crystal; space group; system; method; remark; highest zone-center phonon frequency [cm-1]; experiment
MgSc3Ag2; P4/mmm, no. 123; at the lattice parameters of MgSc3Pd2; HSE06; without LO-TO splitting; 293; -
wurtzite InN; P63mc; -0.8% uniaxial strain along [11-20]; GFN1-xTB (tight binding); without LO-TO splitting; 433; InN (F-43m): highest zone-centre phonon 457 cm⁻¹ (film, Raman scattering)
Sn2AsSe; R-3m, no. 166; at the lattice parameters of Sn2AsTe; HSE06; without LO-TO splitting; 134; -
Mg2La2Au2Si3Ge; C2, no. 5; -; r²SCAN; without LO-TO splitting; 420; -
FeNi3Al4; P4/mmm; -2.4% biaxial strain in the (100) plane; HSE06; without LO-TO splitting; 470; -
ScInSe2; P63/mmc; +2% biaxial strain in the (0001) plane, other dimensions held; r²SCAN; without LO-TO splitting; 281; -
ZnAl2Se4; I-42m; -1% biaxial strain in the (110) plane; PBEsol; without LO-TO splitting; 406; -
Zn5Ge; C2/m, no. 12; at the lattice parameters of Pd5Ge; PET-OMat-S (machine-learned potential); without LO-TO splitting; 185; -
Mg2AgSb; Fm-3m, no. 225; -; PET-MAD-S 1.6+D3(BJ) (machine-learned potential); without LO-TO splitting; 207; -
MgHg2Zn3S6; P3m1, no. 156; -; PBEsol; without LO-TO splitting; 381; -
TaAg2Cu3; P4mm, no. 99; at 4 GPa; r²SCAN; without LO-TO splitting; 233; -
RhNbO4; I4_1md, no. 109; -; r²SCAN; without LO-TO splitting; 812; -